[WC] zinc telluride (ZnTe) [F-43m], (110) facet, slab thickness = 6.5 Å: computed Eg (direct) = 1.817 eV [observed: bulk ZnTe (F-43m): band gap 2.26 eV (298 K)]
[HSE06@PBE] anti-CdCl2-type cesium monoxide, (11-20) facet, slab thickness = 6.2 Å: computed Eg (direct) = 2.069 eV [observed: bulk Cs2O (R-3m): smallest direct gap 2.2 eV (powder, 4.2 K, optical absorption)]
[DFT-r2SCAN] HfTiS4 [Pc]: computed Eg (direct) = 0.863 eV
[DFT-PBE] GeSi3 [P21/m], (010) facet, slab thickness 3.9 Å, H-passivated: computed Eg (direct) = 3.106 eV